Simulation summary

GeSi3 (space group P-4m2), +1% biaxial strain in the (100) plane by DFT-PBEsol -> c 5.534 Å, density ρ 3.113 g/cm³, mean nearest-neighbour distance 2.375 Å, shortest Si nearest-neighbour distance 2.364 Å, distance from silicon to the furthest atom in its first coordination sphere 2.408 Å, out-of-plane strain ε⊥ for the (100) orientation -0.485 %
In2Al5 (space group R-3m) by PET-OMAD-S (machine-learned potential) -> volume per atom 19.0 Å³ per atom
HfWSe5 (space group I4mm) by DFT-PBE -> near-Fermi-level density of states (DOS, window half-width ≈ 0.2 eV) 0.588 states/eV per atom
CaGeCS (space group Pmm2) by DFT-PBEsol (remark: without LO-TO splitting) -> highest phonon wavenumber at q = 0 (without LO–TO splitting) 667 1/cm
BaMnPAs (space group I4/mmm), under 0.5 GPa pressure by DFT-PBEsol -> maximum local spin moment 2.772 μ_B
In7GaTeSe7 (space group P3m1) by PET-MAD-S 1.6+D3(BJ) (machine-learned potential) (remark: without LO-TO splitting) -> highest phonon wavenumber at q = 0 (without LO–TO splitting) 256 1/cm
MgGeN2 (space group R-3m) by GLLB-SC -> theoretical energy band gap 4.06 eV; vs experimental value: MgGeN2 (Pna21): band gap = 4.28 eV (film, optical transmittance)
K2Ag4Fe2O5 (space group P21/c) by DFT-r2SCAN -> magnetic moment 0.00 μB/atom
4H-SiC, +2.4% [1-100] uniaxial strain, lateral dimensions fixed by DFT-PBEsol (remark: without LO-TO splitting) -> highest phonon wavenumber at q = 0 (without LO–TO splitting) 893 1/cm; vs experimental value: unstrained SiC (3-layer polytype, F-43m): highest zone-centre phonon = 795 cm⁻¹ (Raman)
K2NiF4-type Ca2SiO4 by HSE06@PBE -> theoretical energy band gap 6.40 eV
Ga7Te10 (space group R32) by rSCAN -> theoretical lowest direct bandgap 1.169 eV
AlN (space group P63/mmc), starting model isostructural with NiAs by DFT-PBE -> volume per atom 8.6 Å³ per atom; vs experimental value: AlN (P63mc): volume = 10.43 Å³/atom (diffraction)